[PET-OMat-S (machine-learned potential)] cubic Laves phase Mo2Zr, +0.8% (001) biaxial strain: volume = 18.5 Å3/atom; vs experiment: unstrained Mo2Zr (Fd-3m): volume 18.20 Å³/atom (diffraction)
[LDA] α-GeSe (Pnma) (remark: doubtful: it relaxed to a cell whose proportions differ from the given one's by over 8%): volume = 21.4 Å3/atom; vs experiment: volume 22.57 Å³/atom (diffraction)
[PET-MAD-S 1.6 (machine-learned potential)] Sr2AsH (P4/mmm): volume = 26.3 Å3/atom
[rSCAN] cubic perovskite SnBaO3: volume = 14.2 Å3/atom; vs experiment: volume 13.87 Å³/atom (diffraction)